DFT results

- TaSiAs in P4/nmm: PBE (remark: without LO-TO splitting) highest zone-center phonon 408 cm-1 [experiment: TaSiAs (P4/nmm): highest zone-centre phonon 420 cm⁻¹ (nanostructure, Raman)]